Compound; Space group; System; measured; Functional; Remark; Result
defect chalcopyrite zinc aluminum telluride; -; -; -; r²SCAN+rVV10; without LO-TO splitting; highest zone-center phonon 330 cm-1
AgZnCr4Se8; F-43m; -; -; DFT-r2SCAN; without LO-TO splitting; highest zone-center phonon 282 cm-1
Cu2GaAlS4; I-42m, No. 121; at 600 K; -; DFT-r2SCAN; -; "median free path (heat carriers) 78 nm; median speed (heat carriers) 2.9 km/s; median lifetime (heat carriers) 26 ps"
BaCaMgAs2; Cmc2_1, No. 36; -; -; r²SCAN+rVV10; -; formation energy -1.32 eV/atom
FrK2Au3Bi2; R-3m, No. 166; -; -; r²SCAN+rVV10; -; "rms displacement along one axis at 0 K (Fr) 0.045 Å; rms displacement along one axis at 0 K (K) 0.068 Å; rms displacement along one axis at 0 K (Au) 0.049 Å; rms displacement along one axis at 0 K (Bi) 0.039 Å"
RbSmO2; R-3m, No. 166; conduction electrons; -; r²SCAN + spin-orbit coupling; -; "Seebeck coefficient at 600 K (doping 1e+18 per cm³) -622 μV/K; Seebeck coefficient at 600 K (doping 1e+19 per cm³) -424 μV/K; Seebeck coefficient at 600 K (doping 1e+20 per cm³) -232 μV/K; Seebeck coefficient at 600 K (doping 1e+21 per cm³) -79 μV/K"
BaZnO2; Pnma; at 300 K; -; DFT-r2SCAN; -; "lattice thermal conductivity within one 100 nm grain (a) 2.3 W/(m K); lattice thermal conductivity within one 100 nm grain (b) 4.0 W/(m K); lattice thermal conductivity within one 100 nm grain (c) 2.2 W/(m K)"
lithium disilicate; Ccc2, No. 37; -; -; DFT-r2SCAN; -; "mean phonon frequency (Li) 426 cm-1; mean phonon frequency (Si) 599 cm-1; mean phonon frequency (O) 519 cm-1"
LiFe(AsO4)(OH); P-1; -; volume 10.33 Å³/atom (120 K, diffraction); r²SCAN+U; -; volume 10.4 Å³/atom
LaCoC2; Cc, No. 9; valence-band holes; -; r²SCAN + spin-orbit coupling; The undoped crystal's own electrons and holes change the coefficient by 10 μV/K or more up to 10²⁰ per cm³ at 300 K, up to 10²¹ at 600 K and up to 10²¹ at 900 K, and the second set's often at heavier doping and lower temperature too. Those values, of which some even have their sign reversed, hang on the gap, and on giving electrons and holes the same relaxation time. r2SCAN usually makes a gap too narrow. HSE06 gives these bands a gap of 0.31 eV; "Seebeck coefficient at 300 K (doping 1e+18 per cm³) -9 μV/K; Seebeck coefficient at 300 K (doping 1e+19 per cm³) 2 μV/K; Seebeck coefficient at 300 K (doping 1e+20 per cm³) 85 μV/K; Seebeck coefficient at 300 K (doping 1e+21 per cm³) 64 μV/K"
LiHo3Ge2O8F2; C2/c, No. 15; at 300 K; -; DFT-r2SCAN; -; "lattice thermal conductivity (a) 2.6 W/(m K); lattice thermal conductivity (b) 2.6 W/(m K); lattice thermal conductivity (c) 2.8 W/(m K)"
Ga2Te2S; Cc, No. 9; at 600 K; -; r²SCAN+rVV10; -; "lattice thermal conductivity within one 100 nm grain (a) 1.2 W/(m K); lattice thermal conductivity within one 100 nm grain (b) 1.2 W/(m K); lattice thermal conductivity within one 100 nm grain (c) 1.6 W/(m K)"
BaMg2V2O8; R-3, No. 148; at 600 K; -; DFT-r2SCAN; -; "cubic forces at classical thermal displacements percent of harmonic 22; four phonon percent of heat carrying phonons scattering 17; tunnelling percent of conductivity 29"
chalcopyrite silver aluminum sulfide; -; -; -; DFT-r2SCAN; -; "band gap's slope at 300 K (by vibrations at a fixed lattice) -0.46 meV/K; band gap's zero point shift (by vibrations at a fixed lattice) -135 meV; band gap's shift at 300 K (by vibrations at a fixed lattice) -221 meV"
ThRhSb; F-43m; holes; -; r²SCAN + spin-orbit coupling; The undoped crystal's own electrons and holes change the coefficient by 10 μV/K or more up to 10¹⁹ per cm³ at 900 K, and the second set's often at heavier doping and lower temperature too. Those values hang on the gap, and on giving electrons and holes the same relaxation time. HSE06 gives these bands a gap of 1.15 eV; "highest power factor over relaxation time (300 K) 31 ×10¹⁰ W/(m K² s); highest power factor over relaxation time (600 K) 93 ×10¹⁰ W/(m K² s); highest power factor over relaxation time (900 K) 140 ×10¹⁰ W/(m K² s)"
Pt3Te2; R32, No. 155; -; -; PBEsol + spin-orbit coupling; -; "plasma energy (a) 3.5 eV; plasma energy (c) 3.5 eV"